YPt<sub>2</sub>Ge<sub>2</sub> (P4/nmm); hybrid DFT (HSE06); mean density of states in a window of roughly ±0.2 eV centred on E<sub>F</sub> 0.414 states/eV per atom
La<sub>3</sub>InGe (Fmmm), Si on the In site, 1 of 6 replaced; r²SCAN+SOC; mean density of states in a window of roughly ±0.4 eV centred on E<sub>F</sub> 0.794 states/eV per atom
gamma-WO<sub>3</sub>; DFT (LDA) (remark: doubtful: it includes the strain energy of another functional's geometry); formation energy from the elements -2.5 eV atom⁻¹; vs experiment: formation enthalpy = -842.9 kJ/mol
Au (0001) surface (R-3m), film thickness 21.4 Å; r²SCAN+SOC; workfunction 5.2 eV; vs experiment: Au (fcc (A1), Fm-3m): work function = 4.9 eV